| formula | symmetry | case | method | remark | result | measured |
|---|---|---|---|---|---|---|
| M-type LuTaO4 | - | Al on the Ta site (Al_Ta), on 1 of 4 sublattice sites | DFT-r2SCAN | - | calculated widest band gap in the vicinity of the Fermi level 3.769 eV; calculated occupied-unoccupied gap 0.615 eV | - |
| AgCd2GaS4 | Pmn21 | C substituting for S (site 1 of 3), 1 in 16 | RS-DDH | doubtful | calculated widest band gap in the vicinity of the Fermi level 1.251 eV | undoped AgCd2GaS4 (Pmn21): band gap 2.15 eV (300 K) |
| portlandite CaH2O2 | - | - | DD-RSH-CAM | - | calculated widest band gap in the vicinity of the Fermi level 8.822 eV; calculated occupied-unoccupied gap 8.822 eV | - |
| MgAl2O4 | I41/amd | Cr substituting for Mg, 1 in 4 | DFT-HSE06 | doubtful | calculated widest band gap in the vicinity of the Fermi level 2.978 eV | - |
| eulytite (Bi4Si3O12) | - | - | DD-RSH-CAM | - | calculated widest band gap in the vicinity of the Fermi level 6.527 eV; calculated occupied-unoccupied gap 6.527 eV | optical gap 4.35 eV (single crystal, transmission cut-off wavelength) |
| In2GaP3 | Pmn21 | neutral Ga-on-P antisite (next to 4 In), 24-atom cell | HSE12 | doubtful: the moment doesn't fit the electron count, so bands are partly filled on this k-mesh | calculated widest band gap in the vicinity of the Fermi level 0.221 eV; calculated occupied-unoccupied gap 0.000 eV; total spin moment ms of the cell 1 μ_B; largest local magnetic moment (spin contribution) 0.150 μ_B | - |
| lithium barium indium chloride LiBaInCl6 | P312, trigonal | - | DD-PBE0 | - | calculated widest band gap in the vicinity of the Fermi level 6.825 eV; calculated occupied-unoccupied gap 6.825 eV | - |
| CaSeO3 | P21/c, monoclinic | P on the O site (P_O) (site 2 of 3), on 1 of 24 sublattice sites | DFT-HSE06 | - | calculated widest band gap in the vicinity of the Fermi level 2.219 eV; calculated occupied-unoccupied gap 2.177 eV; total spin moment ms of the cell 1 μ_B; largest local magnetic moment (spin contribution) 0.405 μ_B | - |